- alpha-quartz SiO₂ (P3₂21, #154), Na substitutional on Si (NaSi), 5.56% Na: PBEsol (remark: doubtful: the cell's symmetry or starting geometry may have kept it from a lower structure) calculated widest DOS gap near the Fermi level EF 4.868 eV, calculated energy gap between occupied and unoccupied states 0.000 eV; vs expt.: undoped SiO2 (quartz, P3121): band gap = 9.0 eV (approximate)
- Cs₃CoCl₅ (I4/mcm, #140), neutral Cl self-interstitial (Clᵢ), 36-atom cell: r2SCAN+rVV10 calculated widest DOS gap near the Fermi level EF 0.937 eV, calculated energy gap between occupied and unoccupied states 0.000 eV
- ordered Mg₀.₂₅Cd₀.₂₅Zn₀.₅S (I4̄2m, #121): DD-PBE0 calculated widest DOS gap near the Fermi level EF 3.518 eV, calculated energy gap between occupied and unoccupied states 3.518 eV
- MnCl₂Br₂ (P1̄, #2): evGW0@r2SCAN calculated widest DOS gap near the Fermi level EF 2.030 eV, calculated energy gap between occupied and unoccupied states 2.030 eV
- ordered Mg₀.₅Cd₀.₅Sn₂O₃ (Cm, #8), neutral O vacancy (VO) (next to 1 Mg and 3 Sn), 36-atom cell: MS-PBEl calculated widest DOS gap near the Fermi level EF 0.801 eV, calculated energy gap between occupied and unoccupied states 0.801 eV
- Ra₂YOsO₆ (Fm3̄m, #225), N substitutional on O (NO), 1 in 18: r2SCAN+D3(BJ) (remark: not the ground state) calculated widest DOS gap near the Fermi level EF 0.265 eV, calculated energy gap between occupied and unoccupied states 0.000 eV
- FrYPo₂ (P6₃/mmc, #194), I substitutional on Po (IPo), 25% I: HSE06 (remark: doubtful) calculated widest DOS gap near the Fermi level EF 1.237 eV, total spin moment per cell 0.250 μ_B, highest spin moment of any atom 0.135 μ_B
- ScGa₃Al₃N₇ (R3m, #160), Zn substitutional on Ga (ZnGa) (site 2 of 3), 16.7% Zn: HISS calculated widest DOS gap near the Fermi level EF 1.926 eV, calculated energy gap between occupied and unoccupied states 0.000 eV, total spin moment per cell 0.999 μ_B, highest spin moment of any atom 0.502 μ_B
- SrMg₂Ti₂O₇ (Imm2, #44), neutral Mg-on-Ti antisite defect (MgTi), 24-atom cell: SOGGA (remark: doubtful: the moment doesn't fit the electron count, so bands are partly filled on this k-mesh) calculated widest DOS gap near the Fermi level EF 1.940 eV, calculated energy gap between occupied and unoccupied states 0.000 eV
- Cs₂MnSnTe₄ (P1̄, #2), Fe substitutional on Mn (FeMn), 1 in 4: HSE06 calculated widest DOS gap near the Fermi level EF 1.656 eV, calculated energy gap between occupied and unoccupied states 1.656 eV, total spin moment per cell 19 μ_B, highest spin moment of any atom 4.601 μ_B
- Hf₂SnS₅Se, neutral Hf vacancy (VHf) (next to 6 S) in a sheet, 27-atom cell: HSEsol calculated widest DOS gap near the Fermi level EF 1.808 eV, calculated energy gap between occupied and unoccupied states 1.808 eV
- Al₄CO₄ (Cmc2₁, #36), Ta substitutional on Al (TaAl) (site 3 of 3), 1 in 16: M06-SX calculated widest DOS gap near the Fermi level EF 3.274 eV, calculated energy gap between occupied and unoccupied states 1.868 eV
- Hg3ZnS2Se2 (Cmm2), Au substituting for Zn, 1 in 4: HSE06 calculated widest DOS gap near the Fermi level EF 0.619 eV, calculated energy gap between occupied and unoccupied states 0.000 eV
- ilmenite ZnSnO₃, Re substitutional on Zn (ReZn), 1 in 8: HSE06 calculated widest DOS gap near the Fermi level EF 1.756 eV, calculated energy gap between occupied and unoccupied states 1.342 eV, total spin moment per cell 3 μ_B; vs expt.: undoped ZnSnO3 (R-3): band gap = 3.7 eV (powder, optical absorption)
- ordered ZnS₀.₅Se₀.₅ (Cm, #8), Te substitutional on S (TeS) (site 1 of 3), 1 in 9: DD-r2SCANH calculated widest DOS gap near the Fermi level EF 2.981 eV, calculated energy gap between occupied and unoccupied states 2.981 eV
- ordered In₀.₇₅Ga₀.₂₅As (Cm, #8), Al substitutional on Ga (AlGa) (site 1 of 2), 1 in 6: HISS calculated widest DOS gap near the Fermi level EF 0.823 eV, calculated energy gap between occupied and unoccupied states 0.823 eV; vs expt.: undoped In0.75Ga0.25As (alloy, F-43m): band gap = 0.57 eV (12 K, band-to-band photoluminescence peak)
- Cs₂N₃Br (P4/mbm, #127), neutral Cs vacancy (VCs), 24-atom cell: PBE0 calculated widest DOS gap near the Fermi level EF 4.982 eV, calculated energy gap between occupied and unoccupied states 0.862 eV, total spin moment per cell 1 μ_B, highest spin moment of any atom 0.070 μ_B
- ordered CuIn₀.₇₅Ga₀.₂₅O₂ (P2/m, #10), neutral O vacancy (VO) (site 2 of 4), 32-atom cell: PBEsol calculated widest DOS gap near the Fermi level EF 0.722 eV, calculated energy gap between occupied and unoccupied states 0.722 eV
- HfSnO4 (Cmmm), Bi substituting for Sn, 1 in 8: HSE06 calculated widest DOS gap near the Fermi level EF 1.483 eV, calculated energy gap between occupied and unoccupied states 0.792 eV, total spin moment per cell 1 μ_B, highest spin moment of any atom 0.226 μ_B
- Mg₂Zn₄S₃Se₃ (Pm, #6), neutral Se vacancy (VSe) (site 2 of 3), 24-atom cell: HISS calculated widest DOS gap near the Fermi level EF 2.440 eV, calculated energy gap between occupied and unoccupied states 2.440 eV
- TiGeO₄ (I4₁md, #109): DD-r2SCANH calculated widest DOS gap near the Fermi level EF 3.591 eV, calculated energy gap between occupied and unoccupied states 3.591 eV
- Al3AsSb2 (I-4m2): HSEsol calculated widest DOS gap near the Fermi level EF 1.573 eV, calculated energy gap between occupied and unoccupied states 1.573 eV
- Al2PSb (Cm): HSE12s calculated widest DOS gap near the Fermi level EF 1.335 eV, calculated energy gap between occupied and unoccupied states 1.335 eV
- shcherbinaite (V₂O₅), Se substitutional on O (Se_O) (1-fold site), 1 in 20: GW (G₀W₀@HSE06) calculated widest DOS gap near the Fermi level EF 3.086 eV, calculated energy gap between occupied and unoccupied states 3.086 eV; vs expt.: undoped V2O5 (Pmmn): band gap = 2.3 eV